Simulation summary

LiPt2 [Fd-3m] by DFT-PBEsol => density of states within about 0.2 eV of the Fermi level 0.367 states/eV per atom, Drude plasma energy (mean over directions) 5.588 eV, resistivity times mean free path, ρλ (mean over directions) 12.52 10⁻¹⁶ Ω m²
Heusler AlCu2Zr by DFT (LDA) => density of states within about 0.2 eV of the Fermi level 0.303 states/eV per atom, mean Fermi velocity 7.293 10⁵ m/s
ZrHf3N4 [P4/mmm, No. 123] by DFT (r2SCAN) => density of states within about 0.2 eV of the Fermi level 0.286 states/eV per atom
Ga2Li3 [R-3m, No. 166], [0001]–[11-20] shear strain: +3.6% by DFT-PBE => density of states within about 0.2 eV of the Fermi level 0.180 states/eV per atom, Drude plasma energy (mean over directions) 5.710 eV, resistivity times mean free path, ρλ (mean over directions) 15.21 10⁻¹⁶ Ω m²
TaZrC2 [P-6m2] by DFT-PBE => density of states within about 0.2 eV of the Fermi level 0.673 states/eV per atom, mean Fermi velocity 3.255 10⁵ m/s
AlB2-type vanadium diboride [P6/mmm, No. 191] by DFT-PBE => density of states within about 0.2 eV of the Fermi level 0.418 states/eV per atom, mean Fermi velocity 4.830 10⁵ m/s
hexagonal close-packed yttrium, (11-20) in-plane biaxial strain of -0.75% by PBEsol+SOC => density of states within about 0.2 eV of the Fermi level 1.922 states/eV per atom, mean Fermi velocity 2.628 10⁵ m/s
Mo3Ta [P4/mmm, No. 123], in the unit cell of WMo3 by DFT (LDA) (remark: doubtful) => density of states within about 0.2 eV of the Fermi level 0.515 states/eV per atom
K (elemental potassium) [Im-3m, No. 229] by DFT-PBE => density of states within about 0.2 eV of the Fermi level 0.735 states/eV per atom, mean Fermi velocity 8.369 10⁵ m/s
antifluorite dimagnesium stannide, at 3 gigapascals by DFT-PBEsol (remark: doubtful) => density of states within about 0.2 eV of the Fermi level 0.071 states/eV per atom
body-centered cubic molybdenum, [110]–[001] shear strain: +3% by DFT-PBEsol => density of states within about 0.2 eV of the Fermi level 0.611 states/eV per atom, mean Fermi velocity 8.115 10⁵ m/s, Drude plasma energy (mean over directions) 8.879 eV, resistivity times mean free path, ρλ (mean over directions) 5.808 10⁻¹⁶ Ω m², energy relative to the unstrained cell 5.052 meV/atom, shear stress 3.258 GPa; vs measured: Mo (Im-3m): product of resistivity and mean free path 6.2 10⁻¹⁶ Ω m² (film, 295 K, by Fuchs' model, Fuchs-Sondheimer fit of resistivity against thickness); unstrained Mo (Im-3m): plasma energy 7.2 eV (295 K, Drude fit)
CuZn [P63/mmc, No. 194] by DFT-PBEsol => density of states within about 0.2 eV of the Fermi level 0.304 states/eV per atom, shear modulus (Hill average) 48.78 GPa, Young's modulus (Hill average) 130.5 GPa, elastic constant C11 186.3 GPa, elastic constant C12 113.7 GPa, elastic constant C13 89.36 GPa; vs measured: CuZn (Pm-3m): shear modulus 36.9 GPa (298 K, Hill average of single-crystal elastic constants, ultrasonic); CuZn (bcc): Young's modulus 98.067 GPa (polycrystal)
tetragonal diplatinum silicide by DFT-PBEsol => density of states within about 0.2 eV of the Fermi level 0.249 states/eV per atom, mean Fermi velocity 10.55 10⁵ m/s, Drude plasma energy (mean over directions) 7.220 eV, Drude plasma energy (in the basal plane) 6.024 eV, Drude plasma energy (along c) 9.154 eV, resistivity times mean free path, ρλ (mean over directions) 10.92 10⁻¹⁶ Ω m²
hcp Ag [P63/mmc], +3% uniaxial strain along [1-100], other dimensions held by revPBE => density of states within about 0.2 eV of the Fermi level 0.291 states/eV per atom, mean Fermi velocity 13.40 10⁵ m/s, Drude plasma energy (mean over directions) 8.859 eV, resistivity times mean free path, ρλ (mean over directions) 8.823 10⁻¹⁶ Ω m², uniaxial stress, positive in tension 3.775 GPa; vs measured: unstrained Ag (Fm-3m): plasma energy 9.1 eV (300 K, infrared Drude fit)
tetra-auricupride (CuAu) by DFT (LDA) => density of states within about 0.2 eV of the Fermi level 0.302 states/eV per atom, mean Fermi velocity 10.89 10⁵ m/s, Drude plasma energy (mean over directions) 8.279 eV, Drude plasma energy (in the basal plane) 8.226 eV, Drude plasma energy (along c) 8.384 eV, resistivity times mean free path, ρλ (mean over directions) 8.240 10⁻¹⁶ Ω m²
MoZrGe2 [R-3m, No. 166], in the unit cell of ZrTaGe2 by DFT-PBEsol => density of states within about 0.2 eV of the Fermi level 0.685 states/eV per atom, mean Fermi velocity 2.987 10⁵ m/s, Drude plasma energy (mean over directions) 3.291 eV, Drude plasma energy (in the basal plane) 3.660 eV, Drude plasma energy (along c) 2.386 eV, resistivity times mean free path, ρλ (mean over directions) 17.34 10⁻¹⁶ Ω m²
NiRu [R-3m, No. 166] by DFT-PBE => density of states within about 0.2 eV of the Fermi level 1.387 states/eV per atom, mean Fermi velocity 3.563 10⁵ m/s
Ti2CN [P4/mmm, No. 123], in the unit cell of Zr2CN by DFT-PBEsol => density of states within about 0.2 eV of the Fermi level 0.429 states/eV per atom, mean Fermi velocity 4.753 10⁵ m/s, shear modulus (Hill average) 89.45 GPa, Young's modulus (Hill average) 196.0 GPa, elastic constant C11 235.8 GPa, elastic constant C12 -44.99 GPa; vs measured: unstrained Ti2CN (alloy, Fm-3m): Young's modulus 430 GPa (sound velocity)
hcp hafnium metal by rev-vdW-DF2 => density of states within about 0.2 eV of the Fermi level 0.772 states/eV per atom, mean Fermi velocity 3.879 10⁵ m/s
white tin (elemental tin), (001) in-plane biaxial strain of -0.8% by DFT (LDA) => density of states within about 0.2 eV of the Fermi level 0.463 states/eV per atom, mean Fermi velocity 12.88 10⁵ m/s
Cu3Au-type SnPt3, at 4 gigapascals by DFT (r2SCAN) => density of states within about 0.2 eV of the Fermi level 0.272 states/eV per atom, mean Fermi velocity 3.301 10⁵ m/s
AlTi2C MAX phase [P63/mmc, No. 194], (0001) in-plane biaxial strain of -2% by DFT (LDA) => density of states within about 0.2 eV of the Fermi level 0.366 states/eV per atom, energy relative to the unstrained cell 13.35 meV/atom, mean in-plane stress, positive in tension -7.995 GPa
AlCu2Mo [F-43m, No. 216] by AM05 => density of states within about 0.2 eV of the Fermi level 1.142 states/eV per atom, mean Fermi velocity 1.990 10⁵ m/s, largest spin moment on one atom 0.004 μB
delta-tungsten monocarbide by PBE+SOC => density of states within about 0.2 eV of the Fermi level 0.151 states/eV per atom, mean Fermi velocity 4.670 10⁵ m/s